1. GaAl3PAs3 in Cm, +1.6% uniaxial strain along [010], other dimensions held: DFT (PBE) CBM effective mass 0.11 m_0
2. In4GaPAs4 in #160, uniaxial strain ε = -1.2% along [0001]: PET-OMat-S (machine-learned potential) E_strained − E_unstrained 1.084 meV/atom, uniaxial stress σ (positive in tension) -1.066 GPa
3. TiMoS2Se2 in #187: PBE+D3(BJ) DOS within ~0.2 eV of E_F 0.375 states/eV per atom
4. body-centered cubic potassium metal: PBE+D4 bulk elastic modulus 7 GPa; vs expt.: bulk modulus 3.33 GPa (cubic, 298 K)
5. CdSc2SnO6 in #187, P = 9 GPa: r2SCAN meta-GGA lattice parameter a 3.495 Å, lattice parameter c 11.75 Å, mass density 5.573 g cm⁻³, mean nearest-neighbour distance 2.016 Å
6. Fe2CoMn in #123: DFT (PBEsol) (remark: doubtful) formation energy per atom 0.0 eV atom⁻¹
7. ordered ZnSe0.25S0.75 in #215, P = 10 GPa: DFT (PBEsol) cell volume per atom 18 A^3/atom
8. GeSiN2O in #9, uniaxial strain ε = +1% along [010]: GLLB-SC (remark: doubtful) reciprocal of the direction-averaged inverse hole effective mass 5.241 m_0
9. LiGaMo2O8 in #2, (010) in-plane biaxial strain of -2.4%: r2SCAN meta-GGA E_strained − E_unstrained 5.056 meV/atom, average in-plane stress (tensile positive) -2.462 GPa
10. In2GeSiO7 in #8: SevenNet-l3i5 (machine-learned potential) cell volume per atom 13 A^3/atom
11. Cs2TlFeF6 in Fm-3m: DFT (PBEsol) cell volume per atom 19 A^3/atom
12. ordered In0.5Ga0.5Se, atomically thin sheet: r2SCAN meta-GGA (remark: doubtful) electron affinity χ 4.3 eV
13. Co2PtPd in Cmmm: DFT (PBE) maximum distance from Pt to its first-shell neighbors 2.683 Å
14. GaAl7As4Sb4 in #8, (100) in-plane biaxial strain of +1.5%: HSE06@PBE computed band-gap energy 1.0 eV
15. ordered GeTe0.5Se0.5 in #26: DFT (PBE) (remark: doubtful: it includes the strain energy of another functional's geometry) formation energy per atom -0.1 eV atom⁻¹
16. YGa4AlN6 in #8: SevenNet-l3i5 (machine-learned potential) cell volume per atom 12 A^3/atom
17. FeSbS2Se2 in #187: LAK (remark: not the ground state) DOS within ~0.2 eV of E_F 0.676 states/eV per atom, electron spin polarization in an energy window around E_F -30.01 %, maximum site-projected spin moment 3.274 Bohr magnetons
18. Hf3ZrS7Se in #8, uniaxial strain ε = +2.4% along [010]: DFT (PBE) computed band-gap energy 0.7 eV
19. ZrGa3 in I4/mmm: DFT (PBEsol) DOS within ~0.2 eV of E_F 0.276 states/eV per atom, mean Fermi velocity ⟨v_F⟩ 7.348 10⁵ m/s, unscreened plasma energy averaged over polarisation directions 5.079 eV, intraband plasma frequency ω_p (E ∥ ab) 5.221 eV, ħω_p,c 4.782 eV, direction-averaged ρλ 15.30 10⁻¹⁶ Ω m²
20. tetragonal yttrium oxychloride: PET-OMat-S (machine-learned potential) elastic modulus C44 22.19 GPa, Voigt-Reuss-Hill Poisson ratio ν_VRH 0.316, longitudinal sound velocity v_l (polycrystalline) 4.963 km/s, transverse elastic wave velocity in the polycrystal 2.573 km/s, θ_D from elastic constants 332.6 K
21. CuAlCl4 in P2/m, -1.2% uniaxial strain along [100]: PBE+D3(BJ) (remark: doubtful) reciprocal of the direction-averaged inverse hole effective mass 4.553 m_0
22. HfSn2GeO8 in #10: MACE-MPA-0+D3(BJ) (machine-learned potential) bulk elastic modulus 195 GPa
23. RbKRe4As4 in #12, (010) in-plane biaxial strain of +1.5%: SevenNet-0 (machine-learned potential) (remark: doubtful: it relaxed to a cell whose proportions differ from the given one's by over 8%) E_strained − E_unstrained 1.283 meV/atom, average in-plane stress (tensile positive) 0.556 GPa
24. TiNiTe4 in P2/m: SCAN (remark: doubtful: it includes the strain energy of another functional's geometry) formation energy per atom -0.4 eV atom⁻¹
25. 1T-chromium ditelluride, keeping the RhTe2 lattice: DFT-LDA electronic density of states at the Fermi level N(E_F) 0.657 states/eV per atom, mean Fermi velocity ⟨v_F⟩ 4.828 10⁵ m/s, electron spin polarization in an energy window around E_F 41.37 %, maximum site-projected spin moment 2.568 Bohr magnetons
26. rocksalt tantalum monocarbide in #225: DFT (PBEsol) cell volume per atom 11 A^3/atom; vs expt.: volume 11.04 Å³/atom (diffraction)
27. InAlAsBi in Pmm2: DFT (PBE) (remark: doubtful) Voigt–Reuss–Hill shear modulus 23.05 GPa, aggregate Young's modulus Y (VRH) 58.90 GPa, Voigt-Reuss-Hill Poisson ratio ν_VRH 0.277, longitudinal sound velocity v_l (polycrystalline) 3.623 km/s, transverse elastic wave velocity in the polycrystal 2.011 km/s, θ_D from elastic constants 212.3 K
28. zirconium oxide in #29: DFT-LDA computed direct band gap 3.861 eV; vs expt.: ZrO2 (monoclinic, P21/c): smallest direct gap 5.3 eV (electron energy loss spectroscopy)
29. Al3Sb2As in #156: DFT (PBE) mass density 3.952 g cm⁻³, mean nearest-neighbour distance 2.589 Å, lattice parameter a 4.292 Å, lattice parameter c 10.52 Å, Sb-site bond length averaged over the 4 nearest neighbours 2.665 Å
30. aluminum nitride, +1.6% biaxial strain parallel to (10-10), zero out-of-plane strain: PET-MAD-S 1.6+D3(BJ) (machine-learned potential) E_strained − E_unstrained 7.572 meV/atom, average in-plane stress (tensile positive) 7.095 GPa
31. ordered PtIn1.5Al0.5 in #65: DFT (PBEsol) maximum distance from Pt to its first-shell neighbors 2.859 Å
32. ordered VSe0.5S0.5 in #12: MACE-MPA-0 (machine-learned potential) formation energy per atom -0.7 eV atom⁻¹